First-principles data

Formula & Symmetry & Case & experiment & Functional & Calculated bandgap energy [eV] \\
\hline
V3Ru5(100) surface & Pbam & 7.8 Å slab & - & PBEsol & 0.00 \\
CaAuP(11-20) surface & P63/mmc & 6.3 Å slab & - & HSE06 & 0.72 \\
LiYbPb & - & film with its surfaces parallel to the (11-20) planes, t ≈ 10 Å, outermost Li atoms replaced with Ag & - & HISS & 0.00 \\
MgZn2O3(010) surface & Cc & 9.6 Å slab & MgZn2O3 (alloy, P63mc): band gap 3.99 eV (film, optical transmission) & HISS & 4.28 \\
TiCoNi2Si2(100) surface & P21/m & 11.4 Å slab & - & HSE06 & 0.00 \\
scheelite-type CaMoO4 & - & - & band gap 4.76 eV (single crystal, optical absorption edge) & PBEsol & 3.38 \\
BaRhCu2 & R3m & - & - & HSE06 & 0.00 \\
CsMgBi(100) surface & P4/nmm & 5.0 Å slab & - & HSE12s & 1.29 \\